SnSb2Te4 (R-3m), sheet, 1 layer by rev-vdW-DF2 => cleavage energy 0.35 J/m2
TeSe5 (1 0 0) (C2), film 5.3 angstroms in thickness by PBE0@PBE => calculated smallest direct gap 2.182 eV
Ga5As2Sb3, (100) film, about 8 Å thick ({110} on the underlying cubic axes), with P for the outermost As by LDA => electron affinity 4.21 eV
Pb2SSe (R-3m), neutral interstitial S (S_i), 28-atom simulation cell, with respect to the elemental phases by PET-OMAD-S (machine-learned potential) => defect formation energy 1.15 eV
MoSnS4 (Cm) by LDA => density of states within about 0.2 eV of the Fermi level 0.325 states/eV per atom
SnCdSb2 (R3m), Bi substitutional on Sn (Bi_Sn), 1/7 substitution by r²SCAN (remark: doubtful: it includes the strain energy of another functional's geometry) => substitution energy 0.54 eV
TaN (P-6m2) by GGA-PBE => volume 10.9 Å³/atom; vs experiment: volume = 10.78 Å³/atom (diffraction)
GaSc2AlN4 (Pm) by LAK (remark: doubtful: it includes the strain energy of another functional's geometry) => energy of mixing from GaAl3N4 and GaSc3N4 in the Pm structure 61.25 meV/atom